Q: What does DFT-r2SCAN give for ZnSnF6 (zinc hexafluorostannate) (space group R-3) (biaxially strained by +3% in the (0001) plane) (remark: doubtful: two programs disagree under PBEsol)?
A: The lattice constant a is 5.293 Å.
Experiment gives unstrained ZnSnF6 (R-3) a = 5.216, c = 13.801 Å (diffraction).

Task: estimate the DFT-r2SCAN result for TaB (space group Cmcm) (-0.8% biaxial strain in the (001) plane).
Answer: lattice constant a 3.251 Å, lattice constant b 8.617 Å, lattice constant c 3.170 Å, density 14.35 g/cm³, mean distance to the nearest neighbour 2.141 Å and shortest distance from Ta to its first shell of neighbours 2.385 Å
As measured, TaB (Cmcm) has a = 3.275, b = 8.66, c = 3.153 Å (on the paper's own axes). As measured, unstrained TaB (orthorhombic, Cmcm) has a density of 14.2 g/cm³ (298 K).

Q: What does DFT-HSE06 give for Sr2CN2F2 (space group P-3m1) (+0.5% uniaxial deformation along [1-100])?
A: The lattice constant a is 4.058 Å, the lattice constant c is 8.349 Å, the density is 3.544 g/cm³, the mean distance to the nearest neighbour is 1.955 Å, the shortest distance from Sr to its first shell of neighbours is 2.502 Å and the longest distance from Sr to its first shell of neighbours is 2.654 Å.

Task: estimate the DFT-r2SCAN result for GaNiTi (space group P-62m).
Answer: lattice constant a 6.737 Å, lattice constant c 3.118 Å, density 7.164 g/cm³, mean distance to the nearest neighbour 2.485 Å and mean distance from Ga to its 4 nearest neighbours 2.442 Å
In experiments on GaNiTi (P-62m), a = 6.798, c = 3.167 Å (diffraction).

Task: estimate the DFT-r2SCAN result for Cr3Ta4 (space group P6/mmm) (+2.4% uniaxial deformation along [0001]).
Answer: lattice constant a 4.839 Å, lattice constant c 5.363 Å, density 13.43 g/cm³, mean distance to the nearest neighbour 2.596 Å, shortest distance from Cr to its first shell of neighbours 2.419 Å and longest distance from Cr to its first shell of neighbours 2.419 Å

Task: estimate the DFT-PBEsol result for CaLaPrZn (space group I4/mmm).
Answer: lattice constant a 5.371 Å, lattice constant c 17.22 Å, density 5.151 g/cm³ and mean distance to the nearest neighbour 3.245 Å

Q: What does DFT-r2SCAN give for In3SbSe2 (space group Fmmm)?
A: The lattice constant a is 5.989 Å, the lattice constant b is 5.993 Å, the lattice constant c is 17.52 Å, the density is 6.593 g/cm³, the mean distance to the nearest neighbour is 2.845 Å and the mean distance from Se to its 6 nearest neighbours is 2.962 Å.

Q: What does DFT-r2SCAN give for SnHgCuNaSe4 (space group I-4)?
A: The lattice constant a is 5.870 Å, the lattice constant c is 12.73 Å, the density is 5.466 g/cm³, the mean distance to the nearest neighbour is 2.527 Å, the shortest distance from Hg to its first shell of neighbours is 2.697 Å and the longest distance from Hg to its first shell of neighbours is 2.697 Å.

Task: estimate the DFT-r2SCAN result for NiRuY2 (space group P4/mmm).
Answer: lattice constant a 3.401 Å, lattice constant c 6.694 Å, density 7.239 g/cm³, mean distance to the nearest neighbour 2.927 Å and mean distance from Ru to its 8 nearest neighbours 2.925 Å

Q: What does DFT-PBEsol give for Ag3SiF7 (space group Cm)?
A: The lattice constant a is 8.635 Å, the lattice constant b is 7.079 Å, the lattice constant c is 5.797 Å, the density is 5.328 g/cm³, the mean distance to the nearest neighbour is 1.872 Å and the β of the conventional cell is 121.5 °.

Q: What does DFT-r2SCAN give for Mg3Zn2O5 (space group R-3m) (-1.6% biaxial strain in the (0001) plane)?
A: The lattice constant a is 2.946 Å, the lattice constant c is 36.85 Å, the density is 5.103 g/cm³, the mean distance to the nearest neighbour is 2.087 Å, the shortest distance from O to its first shell of neighbours is 2.075 Å and the longest distance from O to its first shell of neighbours is 2.125 Å.

Task: estimate the DFT-r2SCAN result for ZnRu2Nb (space group Fm-3m) (at a pressure of 10 GPa).
Answer: lattice constant a 6.066 Å, density 10.73 g/cm³, mean distance to the nearest neighbour 2.627 Å and mean distance from the Nb site to its 8 nearest neighbours 2.627 Å

Q: What does DFT-PBEsol give for ZnPdF4 (space group I-4)?
A: The lattice constant a is 6.529 Å, the lattice constant c is 4.350 Å, the density is 4.439 g/cm³ and the mean distance to the nearest neighbour is 1.919 Å.

Q: What does DFT-r2SCAN give for Al3CuRu2 (space group Cmmm)?
A: The lattice constant a is 4.126 Å, the lattice constant b is 12.50 Å, the lattice constant c is 3.050 Å, the density is 7.319 g/cm³, the mean distance to the nearest neighbour is 2.537 Å and the shortest distance from Al to its first shell of neighbours is 2.504 Å.

Q: What does DFT-r2SCAN give for ZnCuBa2 (space group R3m) (at a pressure of 1.5 GPa)?
A: The lattice constant a is 4.446 Å, the lattice constant c is 24.39 Å, the density is 4.815 g/cm³, the mean distance to the nearest neighbour is 2.946 Å, the shortest distance from Zn to its first shell of neighbours is 2.567 Å and the longest distance from Zn to its first shell of neighbours is 2.567 Å.

Task: estimate the DFT-HSE06 result for CsRbS (space group P42/mmc).
Answer: lattice constant a 5.655 Å, lattice constant c 7.999 Å, density 3.252 g/cm³ and mean distance to the nearest neighbour 3.463 Å

Q: What does DFT-HSE06 give for Al3B2As5 (space group Imm2) (biaxially strained by -3% in the (100) plane)?
A: The lattice constant a is 3.778 Å, the lattice constant b is 18.13 Å, the lattice constant c is 5.274 Å, the density is 4.388 g/cm³, the mean distance to the nearest neighbour is 2.176 Å and the shortest distance from As to its first shell of neighbours is 2.044 Å.

Q: What does DFT-HSE06 give for ZnCd4SeTe4 (space group I-4m2)?
A: The lattice constant a is 4.517 Å, the lattice constant c is 32.05 Å, the density is 5.607 g/cm³, the mean distance to the nearest neighbour is 2.744 Å, the shortest distance from Cd to its first shell of neighbours is 2.693 Å and the longest distance from Cd to its first shell of neighbours is 2.829 Å.

Q: What does DFT-r2SCAN give for Al3BNP3 (space group Cm)?
A: The lattice constant a is 11.69 Å, the lattice constant b is 3.507 Å, the lattice constant c is 6.178 Å, the density is 2.638 g/cm³, the mean distance to the nearest neighbour is 1.987 Å and the β of the conventional cell is 99.01 °.

Task: estimate the DFT-r2SCAN result for AlCu2Ti (space group P63/mmc).
Answer: lattice constant a 4.107 Å, lattice constant c 7.587 Å, density 6.050 g/cm³ and mean distance to the nearest neighbour 2.482 Å

Task: estimate the DFT-r2SCAN result for Cs2BaCaZnSe4 (space group Cm).
Answer: lattice constant a 17.82 Å, lattice constant b 4.544 Å, lattice constant c 8.637 Å, density 4.151 g/cm³, mean distance to the nearest neighbour 2.913 Å and β of the conventional cell 109.4 °

Task: estimate the DFT-r2SCAN result for WPt2 (space group Immm).
Answer: lattice constant a 2.771 Å, lattice constant b 3.957 Å, lattice constant c 8.298 Å, density 20.95 g/cm³, mean distance to the nearest neighbour 2.729 Å and shortest distance from W to its first shell of neighbours 2.769 Å

Q: What does DFT-HSE06 give for LiNaSe (space group P4/nmm)?
A: The lattice constant a is 4.196 Å, the lattice constant c is 6.812 Å, the density is 3.015 g/cm³ and the mean distance to the nearest neighbour is 2.697 Å.

Task: estimate the DFT-r2SCAN result for LiMgAs (space group F-43m).
Answer: lattice constant a 6.157 Å, density 3.021 g/cm³, mean distance to the nearest neighbour 2.666 Å and mean distance from As to its 8 nearest neighbours 2.666 Å
In experiments on it, a = 6.21 Å.

Task: estimate the DFT-PBEsol result for La2PdZn2 (space group C2/m).
Answer: lattice constant a 6.756 Å, lattice constant b 9.633 Å, lattice constant c 4.616 Å, density 7.798 g/cm³, mean distance to the nearest neighbour 2.743 Å and mean distance from La to its 15 nearest neighbours 3.390 Å

Q: What does DFT-PBEsol give for pyrite-type platinum diarsenide?
A: The lattice constant a is 5.983 Å, the density is 10.70 g/cm³ and the mean distance to the nearest neighbour is 2.450 Å.
In experiments on PtAs2 (Pa-3), a = 5.92 Å (sperrylite, pyrite type) and the density is 10.78 g/cm³ (sperrylite, single crystal, calculated from X-ray cell).

Q: What does DFT-r2SCAN give for CaAl2O4 (calcium monoaluminate) (space group P21/m)?
A: The lattice constant a is 5.559 Å, the lattice constant b is 3.762 Å, the lattice constant c is 7.052 Å, the density is 3.631 g/cm³, the mean distance to the nearest neighbour is 1.945 Å and the β of the conventional cell is 101.4 °.
In experiments on it, a = 5.556, b = 3.763, c = 7.056 Å (on the paper's own axes). In experiments on CaAl2O4 (monoclinic, P21/c), the density is 2.98 g/cm³ (298 K).

Task: estimate the DFT-r2SCAN result for CV2 (space group P-3m1) (-1.2% uniaxial deformation along [11-20]).
Answer: lattice constant a 2.877 Å, lattice constant c 4.510 Å, density 5.897 g/cm³, mean distance to the nearest neighbour 2.009 Å, shortest distance from V to its first shell of neighbours 2.009 Å and longest distance from V to its first shell of neighbours 2.024 Å
As measured, unstrained CV2 (Mo2C type, P-3m1) has a = 2.9, c = 4.587 Å and a density of 5.75 g/cm³ (x-ray).

Task: estimate the DFT-r2SCAN result for SnGaTi4 (space group P-6m2) (biaxially strained by -3% in the (11-20) plane).
Answer: lattice constant a 4.543 Å, lattice constant c 5.385 Å, density 6.397 g/cm³, mean distance to the nearest neighbour 2.635 Å, shortest distance from Ga to its first shell of neighbours 2.621 Å and longest distance from Ga to its first shell of neighbours 3.009 Å

Task: estimate the DFT-r2SCAN result for Ga3NAs2 (space group I-4m2) (biaxially strained by +1% in the (001) plane).
Answer: lattice constant a 3.792 Å, lattice constant c 15.53 Å, density 5.550 g/cm³, mean distance to the nearest neighbour 2.257 Å, shortest distance from Ga to its first shell of neighbours 2.117 Å and strain normal to the (001) plane -0.954 %

Q: What does r²SCAN+D3(BJ) give for SNF (space group P-421c)?
A: The lattice constant a is 9.090 Å, the lattice constant c is 4.183 Å, the density is 2.501 g/cm³, the mean distance to the nearest neighbour is 1.576 Å, the shortest distance from S to its first shell of neighbours is 1.546 Å and the longest distance from S to its first shell of neighbours is 1.654 Å.
Experiment gives it a = 9.193, c = 4.299 Å (structure refinement) and a density of 2.326 g/cm³.

Task: estimate the DFT-r2SCAN result for Ra2AsI (space group R-3m) (-1% uniaxial deformation along [11-20]).
Answer: lattice constant a 4.977 Å, lattice constant c 25.88 Å, density 5.902 g/cm³, mean distance to the nearest neighbour 3.477 Å, shortest distance from As to its first shell of neighbours 3.356 Å and longest distance from As to its first shell of neighbours 3.370 Å